Computed values

## CuLaO3 in R-3c
GGA-PBEsol results
V/N: 11.3 Å^3/atom
measured: volume 11.54 Å³/atom (diffraction)

## Se5Sn3Tl4 in P1
r²SCAN+rVV10 results
V/N: 30.6 Å^3/atom

## AgBi2Lu in P4/nmm
r²SCAN results
V/N: 25.7 Å^3/atom

## Cl2I3K in P21/m
r²SCAN results
V/N: 40.2 Å^3/atom

## CaO2Tl2 in R-3m
r²SCAN results
V/N: 19.6 Å^3/atom

## Br4SeW in Cc
r²SCAN results
V/N: 33.6 Å^3/atom

## Sb2Se3 in P-3m1
HSE06+D3 results
V/N: 26.0 Å^3/atom
measured: Sb2Se3 (Pnma): volume 27.09 Å³/atom (diffraction)

## ScZr2MoAg2 in P4/mmm
r²SCAN results
V/N: 19.6 Å^3/atom

## TlBiO2 in Pmm2
r²SCAN results
V/N: 20.9 Å^3/atom

## Cl4MgNa2 in Pc, no spin
r²SCAN results
V/N: 28.4 Å^3/atom

## Ba2Ge2O9Te in I222
r²SCAN results
V/N: 14.3 Å^3/atom

## Au4CaMg2 in I4/mmm
r²SCAN results
V/N: 19.6 Å^3/atom

## As2BiKSn in R3m
r²SCAN+rVV10 results
V/N: 29.6 Å^3/atom

## CaPtP in P-6m2
GGA-PBEsol results
V/N: 19.5 Å^3/atom

## LuO2Rb in R-3m
r²SCAN results
V/N: 16.2 Å^3/atom
measured: volume 15.98 Å³/atom (diffraction)

## KNaTe4Tl2 in I422
r²SCAN+rVV10 results
V/N: 32.7 Å^3/atom

## Ca3Cu4Cd4 in I-43m
r²SCAN results
V/N: 22.0 Å^3/atom

## AgLi4PaSi3 in Pmm2
r²SCAN results
V/N: 16.1 Å^3/atom

## Pb3Zr2N2S2 in P-3m1
GGA-PBEsol results
V/N: 22.0 Å^3/atom

## Ag2BaCuSe3 in P21/m
r²SCAN results
V/N: 23.3 Å^3/atom

## tetragonal Na2S4SnZn
r²SCAN results
V/N: 24.6 Å^3/atom

## CsUO3Cl in P21/m
r²SCAN+rVV10 results
V/N: 22.3 Å^3/atom
measured: volume 22.59 Å³/atom (296 K, diffraction)

## LuOsSi in Pnma
r²SCAN results
V/N: 17.1 Å^3/atom

## AsHMg3 in Pm-3m
r²SCAN results
V/N: 16.6 Å^3/atom

## NiSi2P3 in Cm, no spin
r²SCAN results
V/N: 17.1 Å^3/atom

## InMgO4P in R-3
r²SCAN+rVV10 results
V/N: 14.5 Å^3/atom

## BrCl4In4Rb in P4
r²SCAN+rVV10 results
V/N: 28.9 Å^3/atom

## BaPoO3 in P4/mbm
HSE results
V/N: 16.9 Å^3/atom

## V3BC2 in Cmcm
r²SCAN results
V/N: 9.0 Å^3/atom

## La4PSe3 in I4/mmm
r²SCAN+rVV10 results
V/N: 27.9 Å^3/atom

## RaSr in Pm-3m
r²SCAN results
V/N: 64.6 Å^3/atom

## Al2LiRu in Fm-3m
r²SCAN results
V/N: 13.4 Å^3/atom